Simulation summary

CdTiO3 (cadmium titanate) (space group R3c, rhombohedral)
functional: vdW-DF2
volume: 12 Å³ per atom
experiment: CdTiO3 (Pna21): volume 11.03 Å³/atom (diffraction)

InGaAl2O6 (space group R3, rhombohedral), (0001) plane strained biaxially by -0.5%
functional: DFT-PBE
volume: 10 Å³ per atom

TaNbC2 (space group P-6, hexagonal), under 7.5 GPa pressure
functional: AM05
volume: 12 Å³ per atom

HfTaC2 (space group Cm, monoclinic), (001) plane strained biaxially by -1%
functional: MACE-MPA-0 (machine-learned potential)
volume: 12 Å³ per atom

Sb2Te3 (antimony telluride) (space group R-3m, rhombohedral)
functional: PBE+D3(BJ)
volume: 31 Å³ per atom
experiment: volume 31.24 Å³/atom (diffraction)

SiMo4Ge7 (space group Pm), +3% biaxial strain in the (001) plane
functional: PET-OMAD-S (machine-learned potential)
volume: 16 Å³ per atom

Pb3SiS (space group P3m1, trigonal), under 2 GPa pressure
functional: PET-MAD-S 1.6 (machine-learned potential)
volume: 28 Å³ per atom

PdAu4Cu3Sn4 (space group C2/m), -2.4% uniaxial strain along [001]
functional: DFT (LDA)
volume: 17 Å³ per atom

CePtGa3 (space group I-4m2, tetragonal)
functional: SevenNet-l3i5 (machine-learned potential)
volume: 19 Å³ per atom

La2MnHfO6 (space group P4/mmm, tetragonal), under 1.5 GPa pressure
functional: DFT-PBEsol
volume: 13 Å³ per atom

Cd2SSe (space group P-4m2, tetragonal)
functional: Stillinger-Weber (force field)
volume: 26 Å³ per atom

BaSrZr2O6 (space group Amm2, orthorhombic)
functional: SevenNet-0 (machine-learned potential)
volume: 15 Å³ per atom

Ga6Al2TeSe7 (space group P3m1, trigonal), (10-10) plane strained biaxially by +0.5%
functional: PBE+D3(BJ)
volume: 25 Å³ per atom

HfZrO4 (HZO) (space group Pban, orthorhombic)
functional: DFT (LDA)
volume: 11 Å³ per atom

Cd8S4Te3Se (space group P3m1)
functional: Stillinger-Weber (force field)
volume: 28 Å³ per atom

LaLuAl2O6 (space group R32), +1.2% biaxial strain in the (0001) plane
functional: PET-MAD-S 1.6 (machine-learned potential)
volume: 11 Å³ per atom

Pb2HfTiO6 (space group P4mm, tetragonal), under 15 GPa pressure
functional: PW91
volume: 13 Å³ per atom

AgS (space group I4_1/acd, tetragonal)
functional: PET-OMat-S (machine-learned potential)
volume: 20 Å³ per atom

Ba2Si3Ge (space group C222, orthorhombic)
functional: DFT-PBEsol
volume: 25 Å³ per atom

wurtzite aluminum phosphide (space group P6_3mc, hexagonal)
functional: DFT (LDA)
volume: 20 Å³ per atom

ZrTaTi6Si8 (space group Pmm2, orthorhombic), under 4 GPa pressure
functional: MACE-MPA-0 (machine-learned potential)
volume: 15 Å³ per atom

TiAs (titanium arsenide) (space group Fm-3m, cubic)
functional: DFT (LDA)
volume: 16 Å³ per atom

WReS4 (space group P-3m1, trigonal)
functional: vdW-DF-cx
volume: 17 Å³ per atom

MnGa2Se4 (space group I-42m)
functional: PET-OMat-S (machine-learned potential)
volume: 26 Å³ per atom
experiment: MnGa2Se4 (I-4): volume 24.76 Å³/atom (diffraction)

Zn3Al2Ge3N8 (space group Pm, monoclinic), uniaxial [100] strain of -1.6%
functional: MACE-MPA-0 (machine-learned potential)
volume: 12 Å³ per atom

GeSi13 (space group Cm, monoclinic), (001) plane strained biaxially by -3%
functional: DFT-PBEsol
volume: 19 Å³ per atom

InBNP (space group P3m1)
functional: AM05
volume: 14 Å³ per atom

RbGeBrI2 (space group Cm, monoclinic), uniaxial [001] strain of +2.4%
functional: PET-OMat-S (machine-learned potential)
volume: 45 Å³ per atom

La2FeAlO6 (space group P4/mmm), at 10 GPa
functional: PET-OMat-S (machine-learned potential)
volume: 11 Å³ per atom

MgZn2O3 (space group Cmc2_1, orthorhombic)
functional: PET-MAD-S 1.6 (machine-learned potential)
volume: 12 Å³ per atom

WRuIrCo (space group Pmmm, orthorhombic)
functional: RPBE
volume: 14 Å³ per atom

cubic perovskite strontium hafnate, uniaxial [110] strain of +0.8%
functional: DFT-PBE
volume: 14 Å³ per atom